With r2SCAN+rVV10, we obtain for FrRaF3 (R-3c) a magnetic moment per atom of 0.00 μB/atom.

With rev-vdW-DF2, we obtain for 2H-MoTe2 (P63/mmc) a magnetic moment per atom of 0.00 μB/atom.

With DFT-PBE, we obtain for ThMn2Si2 (I4/mmm) a magnetic moment per atom of 0.00 μB/atom.

With DFT-r2SCAN, we obtain for MgZr₂In₄Sn (I4/mmm) a magnetic moment per atom of 0.00 μB/atom.

Calculations on Cr₄Ge₂O₉ (R32) with r2SCAN+U yield a magnetic moment per atom of 0.00 μB/atom.

Calculations on ScSiB (Imma) with DFT-r2SCAN yield a magnetic moment per atom of 0.00 μB/atom.

Calculations on NaMgVO₄ (Pc) with DFT-r2SCAN yield a magnetic moment per atom of 0.00 μB/atom.

Calculations on NaFe₂O₂N (Cm) with DFT-r2SCAN yield a magnetic moment per atom of 0.00 μB/atom.

Calculations on Cs₄BaU₃O₁₂ (Im3̄) with DFT-PBEsol yield a magnetic moment per atom of 0.00 μB/atom.

Calculations on MgMn6Ge6 (P6/mmm) with DFT-PBE yield a magnetic moment per atom of 0.93 μB/atom. When it is measured, the saturation moment per atom is 0.9385 μB (polycrystal, in a saturating field, 5 K, magnetisation at 9 T).

Calculations on Ti₆Ni₇ (R3̄m) with DFT-r2SCAN yield a magnetic moment per atom of 0.00 μB/atom.

With HSEsol, we obtain for Cs2AgCuBr6 (I4/mmm) a magnetic moment per atom of 0.00 μB/atom.

Calculations on MgNiPt2B (P-62m) with DFT-r2SCAN yield a magnetic moment per atom of 0.00 μB/atom.

With DFT-PBE, we obtain for BaCu₂As₂ (I4/mmm) a magnetic moment per atom of 0.00 μB/atom.

With r2SCAN+U, we obtain for CoFeF6 (P2/m) a magnetic moment per atom of 0.00 μB/atom.

Calculations on SbSI (I4₁md) with DFT-r2SCAN yield a magnetic moment per atom of 0.00 μB/atom.